[QSGW] cubic Ag2HfSO6 (Fm-3m): calculated smallest direct gap = 4.785 eV
[M06-2X] rhombohedral PbCdSTe (R3m), under 1.5 GPa pressure: calculated smallest direct gap = 3.478 eV
[r2SCAN+D3(BJ)] orthorhombic selenium trioxide (Ama2): calculated smallest direct gap = 2.762 eV
[DFT (r2SCAN)] Ba2SnO2S2 (P21/m): calculated smallest direct gap = 2.817 eV
[hybrid DFT (HSE06)] orthorhombic LiSiNO (Pmmn): calculated smallest direct gap = 5.574 eV
[hybrid DFT (HSE06)] Ge2SeTe, two-dimensional (2D) nanosheet, -1.5% in-plane biaxial strain: calculated smallest direct gap = 1.198 eV, energy relative to the unstrained cell = 3.759 meV/atom, mean in-plane stress, positive in tension = -0.820 N/m
[DFT (LDA)] rhombohedral zinc orthovanadate (R-3m), -2% equibiaxial strain in (0001): calculated smallest direct gap = 2.843 eV; vs experiment: unstrained Zn3V2O8 (Cmce): band gap 2.96 eV (powder, UV-vis absorption edge with integrating sphere)
[DFT (LDA)] tetragonal OCl2 (I4_1/amd), under 0.5 GPa pressure: calculated smallest direct gap = 0.949 eV
[hybrid DFT (HSE06)] tetragonal Pb4CdTe5 (I4/mmm), -2% equibiaxial strain in (001): calculated smallest direct gap = 1.278 eV, energy relative to the unstrained cell = 10.28 meV/atom, mean in-plane stress, positive in tension = -2.557 GPa
[DD-r2SCANH] trigonal CrInO4 (P-3m1), at the lattice parameters of MoInO4: calculated smallest direct gap = 4.838 eV
[RS-DDH] monoclinic Ga2Si2O7 (C2/m): calculated smallest direct gap = 6.803 eV
[hybrid DFT (HSE06)] rhombohedral cesium hexachloroniobate(V) (R-3m): calculated smallest direct gap = 3.429 eV
[CAM-B3LYP] YTa7O19 (P-6c2), +1.5% biaxial strain in the (0001) plane, other dimensions held: calculated smallest direct gap = 7.833 eV
[hybrid DFT (HSE06)] monoclinic LuTaSe4 (P2/c): calculated smallest direct gap = 1.238 eV, median energy of the optical transitions = 3.987 eV
[hybrid DFT (HSE06)] Tl2CuAuI6 (I4/mmm), on the lattice of Cs2CuAuI6: calculated smallest direct gap = 1.531 eV
[PBEsol0] WMoS4 (P-6m2): calculated smallest direct gap = 2.672 eV; vs experiment: WMoS4 (alloy, P63/mmc): smallest direct gap 1.92 eV (80 K, reflectance)
[r2SCANh] trigonal CsScCdF6 (P312): calculated smallest direct gap = 6.952 eV
[hybrid DFT (HSE06)] Cs3SO4H (P-43m), +1% uniaxial strain along [111]: calculated smallest direct gap = 4.096 eV, hole mass (harmonic mean over directions) = 0.571 m_e, energy relative to the unstrained cell = 0.116 meV/atom, uniaxial stress, positive in tension = 0.251 GPa
[hybrid DFT (HSE06)] monoclinic Zn2Sn2As3P (C2): calculated smallest direct gap = 0.915 eV
[hybrid DFT (HSE06)] monoclinic MgZnPb4Sn2Se4S4 (Pm), under 2 GPa pressure: calculated smallest direct gap = 0.826 eV
[HSE06+D3(BJ)] monoclinic Al2IBr (C2/m): calculated smallest direct gap = 1.343 eV
[DFT (r2SCAN)] orthorhombic Cs2AgAuCl5F (Fmm2): calculated smallest direct gap = 0.894 eV
[hybrid DFT (HSE06)] orthorhombic copper germanium sulfide (Imm2), (100) biaxial strain, ε∥ = +4.5%, ε⊥ = 0 (remark: doubtful): calculated smallest direct gap = 0.574 eV; vs experiment: unstrained Cu2GeS3 (Cc): band gap 1.59 eV (exciton photoluminescence)
[HSE06+D3(BJ)] monoclinic Ti2SnPtS8 (P2/m), (001) biaxial strain, ε∥ = +1%, ε⊥ = 0: calculated smallest direct gap = 1.185 eV
[BEEF-vdW] trigonal Hg2Mg4SeTe5 (P3m1): calculated smallest direct gap = 0.226 eV
[HSE06+D3] Hf2SnS4Se2 (P3m1): calculated smallest direct gap = 2.142 eV, hole mass (harmonic mean over directions) = 0.327 m_e
[DFT (r2SCAN)] cubic YGaBr6 (Fm-3m): calculated smallest direct gap = 1.359 eV
[DFT (LDA)] 4H-zinc sulfide, shear strain of +5.4% between the [0001] and [1-100] directions: calculated smallest direct gap = 1.734 eV; vs experiment: unstrained ZnS (4H, P63mc): band gap 3.85 eV
[DD-r2SCANH] trigonal MgZn2O3 (P-3m1), (0001) biaxial strain, ε∥ = +1.6%, ε⊥ = 0: calculated smallest direct gap = 4.005 eV; vs experiment: MgZn2O3 (alloy, P63mc): band gap 3.99 eV (film, optical transmission)
[MN12-SX] tetragonal CaAg2GeS4 (I-42m), -1.5% axial strain in the [001] direction: calculated smallest direct gap = 1.509 eV
[DFT-PBEsol] orthorhombic Ga2PN (Pmc2_1) (remark: doubtful: the gap is so narrow that the bands may be crossed or inverted): calculated smallest direct gap = 0.186 eV
[HSE06+D3(BJ)] monoclinic Sb8Se5STe6 (Cm), +3% axial strain in the [100] direction: calculated smallest direct gap = 0.756 eV